DFT results

## HfZrMn4 in F-43m, spins up-up-down-down
WC results
remark: doubtful
largest spin moment on one atom: 0.524 μB

## CrNiSi (chromium nickel silicide) in Pnma, #62, uudd state
DFT (PBEsol) results
largest spin moment on one atom: 1.214 μB
energy relative to the parallel start: 50.43 meV per Cr atom
density of states within about 0.4 eV of the Fermi level: 1.006 states/eV per atom

## HfVSn3S10 in P3m1
PBE0-1/3 results
largest spin moment on one atom: 1.201 μB

## plutonium(III) oxysulfide in P$\bar{3}$m1, #164, +2.4% strain applied along the [0001] axis
HSE12s results
largest spin moment on one atom: 4.452 μB
energy relative to the unstrained cell: 4.639 meV/atom
uniaxial stress, positive in tension: 3.329 GPa

## CaRuO$_4$ (calcium ruthenium oxide) in I4$_1$/amd, #141, biaxially strained by -3% in the (001) plane
vdW-DF2 results
largest spin moment on one atom: 0.967 μB

## beta-oxygen in R$\bar{3}$m, #166, biaxially strained by -1% in the (0001) plane
HSE06+D3 results
largest spin moment on one atom: 0.831 μB
energy relative to the unstrained cell: 0.572 meV/atom
mean in-plane stress, positive in tension: -0.110 GPa

## lanthanum orthoferrite in R$\bar{3}$c, #167
hybrid DFT (HSE06) results
largest spin moment on one atom: 4.247 μB
lab value: LaFeO3 (Pnma): ordered moment 4.4 μB (for Fe, at 110 K, by neutron diffraction, on a polycrystal)

## SrCu3Si4O12 in Im-3
PBEsol+SOC results
largest spin moment on one atom: 0.603 μB
largest orbital moment on one atom, in size: 0.059 μB

## Li2MnCl4 in I-4, spins up-up-down
PBEsol+SOC results
largest spin moment on one atom: 4.334 μB
largest orbital moment on one atom, in size: 0.004 μB
energy relative to the parallel start: -1.126 meV per Mn atom

## UTi2O6 in C2/m
DFT (r2SCAN) results
largest spin moment on one atom: 1.969 μB

## ZnMn$_2$TiO$_6$ (zinc manganese titanium oxide) in R3, #146
rMS-RPBEl results
largest spin moment on one atom: 4.392 μB

## MoBO4 in I-4
DFT (PBEsol) results
largest spin moment on one atom: 0.763 μB